Simulation summary

When InGa3AsPSb2 [I2_12_12_1] is calculated with r²SCAN, the ΔH_f is -0.30 eV atom⁻¹.
We ran GGA-PBEsol on Ti2CrIr2CuGa2 [P-4m2] and found that its ΔH_f is -0.55 eV atom⁻¹.
We ran PET-OMat-S (machine-learned potential) on AgNaIn2S4 [I-42m] and found that its ΔH_f is -0.65 eV atom⁻¹.
We ran RPA@r2SCAN on Sr2IrO4 [I4/mmm] and found that its ΔH_f is -2.12 eV atom⁻¹.
When AgCuF6 [P312] is calculated with PET-MAD-S 1.6 (machine-learned potential), the ΔH_f is -1.33 eV atom⁻¹.
We ran GGA-PBEsol on In4GeO3 [I4/mmm] and found that its ΔH_f is -0.67 eV atom⁻¹.
We ran rVV10 on Cu2RhF6 [R-3] and found that its ΔH_f is -1.48 eV atom⁻¹.
We ran WC on CuAlTe2 [Ama2] (remark: doubtful: it includes the strain energy of another functional's geometry) and found that its ΔH_f is -0.27 eV atom⁻¹.
We ran PBEsol+D3 on Li2HgSnS2Te2 [Ama2] (remark: doubtful: it includes the strain energy of another functional's geometry) and found that its ΔH_f is -0.53 eV atom⁻¹.
When ScSnIO6 [P312] is calculated with MACE-MPA-0 (machine-learned potential), the ΔH_f is -1.65 eV atom⁻¹.
We ran vdW-DF on CsSnH [P2_1/m] and found that its ΔH_f is -0.39 eV atom⁻¹.
We ran HSE on Y3NbO7 [Pnma] and found that its ΔH_f is -3.49 eV atom⁻¹.
We ran PET-OMat-S (machine-learned potential) on LuScSi [I4/mmm] and found that its ΔH_f is -0.62 eV atom⁻¹.
When HfMnAg [I4mm] is calculated with DFT-LDA, the ΔH_f is 0.16 eV atom⁻¹.
When Mg5Sn3 [P4/mmm] is calculated with r²SCAN, the ΔH_f is -0.05 eV atom⁻¹.
When Au7Cu [I4/mmm] is calculated with DFT-LDA (remark: doubtful: it includes the strain energy of another functional's geometry), the ΔH_f is 0.01 eV atom⁻¹.
When Hf3Cu4SiGe [P-6] is calculated with GGA-PBEsol, the ΔH_f is -0.51 eV atom⁻¹.
We ran r2SCAN+D3(BJ)+SOC on FrKNaSb [P-3m1] and found that its ΔH_f is -0.56 eV atom⁻¹.
When KAgC2N2 [R-3m] is calculated with GGA-PBEsol, the ΔH_f is 0.05 eV atom⁻¹. Experiment gives KAgC2N2 (P-31c) a formation enthalpy of -16.3 kJ/mol (298.15 K).
We ran mBEEF on Sr2BaAsPO8 [R3m] (remark: doubtful: it includes the strain energy of another functional's geometry) and found that its ΔH_f is -2.89 eV atom⁻¹.
We ran WC on Ag2CoAu9 [C2/m] (remark: doubtful: it includes the strain energy of another functional's geometry) and found that its ΔH_f is 0.06 eV atom⁻¹.
When MgPd4Au4 [I4/mmm] is calculated with vdW-DF2 (remark: doubtful: it includes the strain energy of another functional's geometry), the ΔH_f is -0.18 eV atom⁻¹.
We ran HSE on LaPd2Zn2 [I4/mmm] and found that its ΔH_f is -0.76 eV atom⁻¹.
When ZnLuAlTe4 [I-4] is calculated with DFT-LDA, the ΔH_f is -0.54 eV atom⁻¹.
When SnPt2SSe5 [P3m1] is calculated with r2SCAN+D3(BJ), the ΔH_f is -0.44 eV atom⁻¹.
When Ba2In2O5 [Ima2] is calculated with GGA-PBEsol, the ΔH_f is -2.17 eV atom⁻¹.
We ran MS-PBEl on HfPtO4 [C2/m] (remark: doubtful: it includes the strain energy of another functional's geometry) and found that its ΔH_f is -1.75 eV atom⁻¹.
When InAl4PSb4 [R3m] is calculated with r²SCAN, the ΔH_f is -0.27 eV atom⁻¹.
When VNO2F6 [C2/m] is calculated with rev-vdW-DF2, the ΔH_f is -1.93 eV atom⁻¹.
When PdIn [P6/mmm] is calculated with MS2 (remark: doubtful: it includes the strain energy of another functional's geometry), the ΔH_f is -0.52 eV atom⁻¹. Measurements on PdIn (Pm-3m) find a formation enthalpy of -122.8 kJ/mol (powder, 320 K, liquid-tin solution calorimetry).
When MgCu2GeSe4 [I-4] is calculated with r²SCAN, the ΔH_f is -0.58 eV atom⁻¹.
We ran HSE on LiAgAl2Se4 [I-4] and found that its ΔH_f is -1.01 eV atom⁻¹.